Simulation summary

crystal & space group & case & functional & result & lab value \\
\hline
orthorhombic YSc$_2$InN$_4$ & Cmmm & - & r2SCAN & lattice constant a 6.519 angstrom; lattice parameter b 9.378 angstrom; cell parameter along the c axis 3.300 angstrom; mass density 5.755 g/cc; average nearest-neighbour interatomic distance 2.315 angstrom & - \\
hexagonal AlB$_2$ & P6/mmm & - & revPBE & calculated band gap E$_g$ 0.00 eV & - \\
D019 Ti$_3$Al & - & at 1.5 GPa & PET-OMAD-S (machine-learned potential) & lowest optical-branch frequency at the BZ center (negative for an imaginary mode) 69.91 cm^-1 & - \\
omega-Zr & P6/mmm & - & r2SCAN & average DOS within approximately ±0.2 eV of the Fermi level 0.857 states/eV per atom; average band velocity magnitude at E$_F$ 3.482 10⁵ m/s & - \\
hexagonal diamond Si & - & - & PBEsol & elastic stiffness coefficient c$_{33}$ 211.3 GPa; elastic stiffness coefficient c$_{44}$ 47.33 GPa; polycrystalline Poisson's ratio ν (Hill average) 0.234; Vickers hardness (empirical model) 9.162 GPa; longitudinal wave velocity of the polycrystalline aggregate 8.663 km/s; aggregate shear-wave velocity V$_S$ 5.103 km/s & Si (Fd-3m): Poisson's ratio = 0.23 (substrate, approximate), longitudinal speed of sound = 8600 m/s, transverse speed of sound = 5.41 km/s; Si (diamond, Fd-3m): Knoop hardness = 1150 kgf/mm² (300 K) \\
rhombohedral GaBAsSb & R3m & +1.6% biaxial strain in the (0001) plane & LDA & atomic volume 20.3 Å³ per atom & - \\
LiNO3 & R-3c, #167 & under biaxial strain of +0.8% in the (0001) plane & HSE06@PBE & calculated E$_g$ (direct) 5.591 eV & - \\
cubic C & Fd-3m & - & PBE+D3(BJ) & calculated E$_g$ (direct) 5.697 eV & smallest direct gap = 7.3 eV (ultraviolet reflectance with Kramers-Kronig analysis) \\
tetragonal GaAl$_2$N$_2$As & I-4m2 & - & PBEsol & elastic stiffness coefficient c$_{33}$ 175.8 GPa; elastic stiffness coefficient c$_{44}$ 78.87 GPa; polycrystalline Poisson's ratio ν (Hill average) 0.314; Vickers hardness (empirical model) 8.507 GPa; longitudinal wave velocity of the polycrystalline aggregate 6.842 km/s; aggregate shear-wave velocity V$_S$ 3.563 km/s & - \\
zinc-blende CdTe & F-43m & +1% biaxial strain in the (001) plane, other dimensions held & PBEsol & average nearest-neighbour interatomic distance 2.834 angstrom; minimum first-shell distance around Cd 2.834 angstrom; d$_{max}$ from Cd to its first coordination shell 2.834 angstrom & - \\
zinc-blende AlP & F-43m & +2.25% shear strain between [001] and [110] & PBE+D4 & ΔE vs. the undeformed cell 1.990 meV per atom; shearing stress (τ) 1.401 GPa & - \\
tetragonal GeO$_2$ & I4$_1$/amd & - & GW (G0W0@PBE) & calculated band gap E$_g$ 4.56 eV & GeO2 (rutile, P42/mnm): band gap = 4.68 eV \\